Calculated properties

1. SbAgSn2In2 (#187): PBE formation enthalpy 0.10 eV atom⁻¹
2. ordered Sc1.5Al0.5YN3 (#156), on the lattice of Sc3In2AlN6: PBE calculated minimum direct band gap 2.716 eV
3. hexagonal ZnTe (#186): PBEsol atomic volume 27.8 A^3/atom [experiment: volume 27.59 Å³/atom (diffraction)]
4. MoNbSe2S2 (#156), P3m1 order with 40% unlike pairs: GFN1-xTB (tight binding) atomic volume 17.6 A^3/atom
5. W2TaZrSi8 (#21), -3% uniaxial strain along [100]: r²SCAN (remark: doubtful: it includes the strain energy of another functional's geometry) strain-induced change in total energy 13.13 meV/atom
6. Ca2Cr2O5 (Pbam), +2% biaxial strain in the (001) plane: PET-OMat-S (machine-learned potential) (remark: not the ground state) atomic volume 12.5 A^3/atom
7. 3R-WS2, +1% biaxial strain in the (10-10) plane: LDA calculated minimum direct band gap 1.845 eV [experiment: unstrained WS2 (3R, R3m): smallest direct gap 2.06 eV (77 K, A exciton transition energy, exciton binding not added)]
8. BiVLi2O6 (#146), -1% biaxial strain in the (0001) plane: PBEsol strain perpendicular to the (0001) plane 0.374 %
9. Sn3Si (P-4m2), -0.8% uniaxial strain along [110]: r²SCAN calculated E_gap 0.00 eV
10. CdS (#186), started as P63mc: r²SCAN atomic volume 25.5 A^3/atom [experiment: CdS (F-43m): volume 24.81 Å³/atom (diffraction)]
11. Al4In3P3As4 (#160): PBEsol formation enthalpy -0.33 eV atom⁻¹
12. orthorhombic BaI2 (#62): PBE0@PBE calculated minimum direct band gap 4.937 eV
13. cubic perovskite SnBaO3, -1.2% biaxial strain in the (110) plane: PET-OMAD-S (machine-learned potential) lowest optical-branch frequency at the BZ center (negative for an imaginary mode) 116.7 cm^-1
14. TaHfC2 (#166), -1% biaxial strain in the (0001) plane: PBE strain perpendicular to the (0001) plane 0.595 %
15. Nb3VO8 (Cmmm): LDA (remark: not the ground state) magnetic moment 0.25 μB per atom
16. H2TaNbO6 (R32): PBE (remark: doubtful: it includes the strain energy of another functional's geometry) formation enthalpy -1.94 eV atom⁻¹
17. rutile-type WO2, +2.4% biaxial strain in the (001) plane: RPBE (remark: doubtful) near-Fermi-level density of states (DOS, window half-width ≈ 0.2 eV) 0.233 states/eV per atom
18. ordered Sn0.5Ge0.5OSe (#65): PBE ρ 5.907 g/cm^3, mean NN distance 2.191 Å, lattice constant a 6.504 Å, lattice parameter b 9.114 Å, c 3.616 Å, ⟨dNN⟩ (Se site, 3-fold coordination) 2.616 Å
19. cubic SrF2 (#225), -2.25% biaxial strain in the (001) plane: PBEsol (remark: without LO-TO splitting) highest phonon wavenumber at q = 0 (without LO–TO splitting) 306 cm^-1 [experiment: unstrained SrF2 (fluorite, Fm-3m): highest zone-centre phonon 383 cm⁻¹ (300 K)]
20. Ga2InScO6 (#146), +1.5% biaxial strain in the (0001) plane, other dimensions held: HSEsol calculated E_gap 4.17 eV
21. Al3NPAs (#156), -0.75% uniaxial strain along [0001]: PBE atomic volume 17.9 A^3/atom
22. GaScYN3 (#156): PET-OMat-S (machine-learned potential) single-crystal elastic constant C44 60.77 GPa
23. cubic TiPbO3, started as Pmmm: PBEsol formation enthalpy -2.40 eV atom⁻¹ [experiment: TiPbO3 (distorted CaTiO3 type, P4mm): formation enthalpy -286.5 kcal/mol (298 K)]
24. hexagonal Na3Sb, +3% uniaxial strain along [1-100], other dimensions held: PET-OMat-S (machine-learned potential) strain-induced change in total energy 2.864 meV/atom, axial stress under uniaxial loading (tensile positive) 0.960 GPa
25. NiFeO2 (#12), -1% uniaxial strain along [010]: PBEsol lattice constant a 5.361 Å, lattice parameter b 2.813 Å, c 5.004 Å, ρ 6.727 g/cm^3, mean NN distance 2.062 Å, minimum distance from O to its nearest neighbors 2.056 Å
26. SeBr4 (P212121): PET-OMAD-S+D3(BJ) (machine-learned potential) atomic volume 28.0 A^3/atom [experiment: SeBr4 (P31c): volume 34.18 Å³/atom (diffraction)]
27. CrTaP8 (#5): PET-OMat-S (machine-learned potential) atomic volume 16.1 A^3/atom
28. HfSiC2 (#186): PBE0 calculated E_gap 2.52 eV
29. YPb2TaO6 (P4/mmm), at 12 GPa: mBJ calculated minimum direct band gap 2.662 eV
30. Al4Sr (#139), +1.6% biaxial strain in the (100) plane: LDA (remark: without LO-TO splitting) highest phonon wavenumber at q = 0 (without LO–TO splitting) 369 cm^-1
31. SnHfO4 (#115): AM05 calculated E_gap 1.69 eV
32. GeSiCSn (#160): rev-vdW-DF2 atomic volume 18.3 A^3/atom